DFT results

According to GGA-PBEsol, MgBa2S2Br2 in I4/mmm (-1% biaxial strain parallel to (100)) has a calculated smallest direct gap of 2.761 eV.

According to r2SCAN+D3(BJ)-ATM, LaGe2TaO8 in I-4 has a calculated smallest direct gap of 3.977 eV.

At the HSE06 hybrid DFT level, BaGa2Te4 in P4/nbm (on the lattice of BaIn2Te4) shows a calculated smallest direct gap of 1.398 eV.

According to evGW0@r2SCAN, Al3PAsSb in C222 (-3% uniaxial strain along [010], other dimensions held) has a calculated smallest direct gap of 1.766 eV.

According to HSE06 hybrid DFT, SnHfSi2O8 in C2/m (on the lattice of SnGeSi2O8) has a calculated smallest direct gap of 5.502 eV.

At the HSE06 hybrid DFT level, AlB5Sb5As in Pm shows a calculated smallest direct gap of 1.183 eV and a hole mass (harmonic mean over directions) of 0.223 m_e.

At the HSE06 hybrid DFT level, Sr4NaB3N6 in Im-3m shows a calculated smallest direct gap of 3.903 eV.

According to mTASK, PdSeO4 (palladium(II) selenate) in C2/c (uniaxial [100] strain of +2.4%) has a calculated smallest direct gap of 2.233 eV.

At the DD-r2SCANH level, zircon-type yttrium vanadate (under 3 GPa) shows a calculated smallest direct gap of 5.346 eV. In experiments on YVO4 (I41/amd) at ambient pressure, the band gap is 3.78 eV (optical absorption).

At the HISS level, Cd2SiO4 (cadmium orthosilicate) in I4/mmm (cell parameters taken from Sr2SiO4) shows a calculated smallest direct gap of 3.755 eV.

According to r2SCAN+D3(BJ), Ba2STe in R3m has a calculated smallest direct gap of 2.252 eV.

At the HSE06 hybrid DFT level, cubic dirubidium selenide shows a calculated smallest direct gap of 2.991 eV.

At the CAM-B3LYP level, Rb2TeCl4I2 in I4/mmm (at 4.5 GPa) shows a calculated smallest direct gap of 4.932 eV.

According to M06-2X, In7PSb6 in I-4m2 has a calculated smallest direct gap of 2.392 eV.

At the HSE06 hybrid DFT level, RhAsSe in P213 (-0.75% biaxial strain parallel to (111)) shows a calculated smallest direct gap of 1.955 eV.

At the HSE06 hybrid DFT level, In5GaAs6 in P3m1 shows a calculated smallest direct gap of 0.328 eV.